DFT (PBE) predicts that Zn3V in No. 221 has a second-order elastic constant C44 of 88.53 GPa, a Poisson's ratio (Voigt–Reuss–Hill average) of 0.264, a polycrystalline longitudinal sound velocity of 5.333 km/s, a polycrystalline transverse sound velocity of 3.022 km/s and a θD from the mean sound velocity of 416.0 K. DFT (PBE) predicts that NiFe in No. 166 has a magnetic moment per atom of 1.63 μ_B/atom. When NiFe (alloy, Fm-3m) is measured, the saturation moment per atom is 1.64 μB (magnetic induction). PET-OMAD-S (machine-learned potential) gives 2H-AlN an average volume per atom of 10.5 Å³ per atom. When AlN (P63mc) is measured, the volume is 10.43 Å³/atom (diffraction). DFT (r2SCAN) predicts that Li3VO4 in Pnma has an average volume per atom of 10.7 Å³ per atom. Experiment gives Li3VO4 (Pmn21) a volume of 10.65 Å³/atom (diffraction). revTPSS predicts that VTi3O8 in No. 71 (+1% uniaxial strain along [010]) has a magnetic moment per atom of 0.08 μ_B/atom. DFT (r2SCAN) predicts that Nb2Se3 in P21/m (-1.5% biaxial strain in the (001) plane) has a mean density of states in a window of roughly ±0.2 eV centred on EF of 0.470 states/eV per atom, a strain energy Es of 4.187 meV/atom and a mean biaxial stress (tension positive) of -1.981 GPa. rSCAN predicts that C14 Fe2Ti (remark: doubtful) has a magnetic moment per atom of 1.05 μ_B/atom. DFT (PBEsol) gives LaMg2Te3F in No. 187 (+2.4% biaxial strain in the (0001) plane) a computed minimum direct band gap of 1.286 eV. DFT (r2SCAN) predicts that bütschliite CaK2C2O6 (+3% biaxial strain in the (0001) plane) has a strain energy Es of 9.258 meV/atom and a mean biaxial stress (tension positive) of 3.618 GPa. PET-OMat-S (machine-learned potential) gives FeMo in No. 65 a heat of formation of 0.13 eV/atom. DFT (PBEsol) predicts that LiBr in F-43m has a modulus of rigidity (Hill average) of 6.15 GPa, an isotropic Young's modulus in the Voigt–Reuss–Hill (VRH) scheme of 16.81 GPa, a second-order elastic constant C11 of 25.36 GPa, a second-order elastic constant C12 of 18.58 GPa and a second-order elastic constant C44 of 9.17 GPa. When LiBr (NaCl structure, Fm-3m) is measured, the shear modulus is 15.02 GPa (polycrystal, 298 K, Voigt-Reuss-Hill average of single-crystal constants, from single-crystal elastic constants) and the Young's modulus is 37.67 GPa (polycrystal, 298 K, Voigt-Reuss-Hill average of single-crystal constants, from single-crystal elastic constants). Vashishta (force field) predicts that 6H-SiC in No. 186 (+1.6% biaxial strain in the (0001) plane) has a strain energy Es of 6.880 meV/atom and a mean biaxial stress (tension positive) of 6.593 GPa. PET-OMAD-S (machine-learned potential) predicts that HfNb2N3 in P4/mmm has a second-order elastic constant C44 of 107.4 GPa, a Poisson's ratio (Voigt–Reuss–Hill average) of 0.274, a polycrystalline longitudinal sound velocity of 6.766 km/s, a polycrystalline transverse sound velocity of 3.773 km/s and a θD from the mean sound velocity of 565.3 K. PW91 predicts that NbTiCa2Se6 in No. 164 has an electronic DOS g(EF) of 0.177 states/eV per atom. DFT (PBEsol) predicts that TiBi2ZnO6 in No. 146 has a density of 8.289 g/cc, a mean nearest-neighbour distance of 2.017 Å, a unit cell dimension a of 5.596 Å, a unit cell dimension c of 13.90 Å and an average nearest-neighbor distance at the 6-coordinate Ti site of 1.987 Å. DFT (PBEsol) gives TiMo2HfO8 in No. 10 (+1.5% uniaxial strain along [001]) a magnetic moment per atom of 0.33 μ_B/atom. DFT (PBE) gives AlIn3O6 in No. 146 an average volume per atom of 12.0 Å³ per atom. DFT (PBEsol) gives Hf2ZrNbSe8 in P-4m2 (remark: doubtful) a mean density of states in a window of roughly ±0.4 eV centred on EF of 0.362 states/eV per atom. PBE+U gives NbMn3Li2O8 in No. 9 a magnetic moment per atom of 0.00 μ_B/atom. HSE06@PBE predicts that AlGa2N3 in No. 156 (-0.5% biaxial strain in the (0001) plane) has a computed minimum direct band gap of 3.718 eV. When AlGa2N3 (alloy, P63mc) is measured, the band gap is 4.09 eV (film, photoluminescence peak). DFT (PBEsol) predicts that CuPt-ordered Ga2PAs (-1% biaxial strain in the (0001) plane) has a lowest optical-branch frequency at the BZ center (negative for an imaginary mode) of 66.74 cm^-1. DFT (LDA) predicts that CrAgSSe in No. 160 (+1% uniaxial strain along [0001]) has a maximum site-projected spin moment of 3.175 μB. MACE-MPA-0 (machine-learned potential) gives Ti2IrPtSi4 in Pm (+0.75% shear strain between [010] and [100]) a strain energy Es of 0.093 meV/atom and a σ_shear of 0.283 GPa. rev-vdW-DF2 predicts that Sn4Pt in No. 68 (+1.5% biaxial strain in the (001) plane) has a mean biaxial stress (tension positive) of 1.646 GPa. PBEsol+D3(BJ) gives Si2As2O in Cmc21 (-2.25% biaxial strain in the (100) plane) a me* of 0.35 m0. DFT (PBEsol) gives CaLa2S4 in I-42d (+2% biaxial strain in the (001) plane) a lowest optical-branch frequency at the BZ center (negative for an imaginary mode) of 80.03 cm^-1, a mean clamped-ion dielectric constant of 7.721, a mean long-wavelength refractive index of 2.779 and a ne − no of 0.045. When unstrained CaLa2S4 (I-43d) is measured, the refractive index is 2.6 (single crystal, long-wavelength electronic limit n_inf, extrapolated). DFT (PBEsol) predicts that ZrNbSr2O6 in No. 123 (at 15 GPa) has an average volume per atom of 12.5 Å³ per atom. rev-vdW-DF2 predicts that PbSiCSn in No. 156 (at 4.5 GPa) has a mean density of states in a window of roughly ±0.4 eV centred on EF of 0.341 states/eV per atom. DFT (PBE) gives Be4CdSe5 in No. 119 a directional harmonic mean hole mass ⟨1/mh*⟩⁻¹ of 0.445 m0, a modulus of rigidity (Hill average) of 39.01 GPa, an isotropic Young's modulus in the Voigt–Reuss–Hill (VRH) scheme of 98.19 GPa, a second-order elastic constant C11 of 126.4 GPa and a second-order elastic constant C12 of 24.02 GPa. rev-vdW-DF2 gives IrNiCl6 in No. 5 (-4.5% uniaxial strain along [100]) a magnetic moment per atom of 0.12 μ_B/atom. GFN1-xTB (tight binding) gives GaInN2 in No. 156 an average volume per atom of 15.0 Å³ per atom. AIREBO (force field) predicts that C in No. 227 (+2% biaxial strain in the (001) plane, other dimensions held) has a lowest optical-branch frequency at the BZ center (negative for an imaginary mode) of 1515 cm^-1.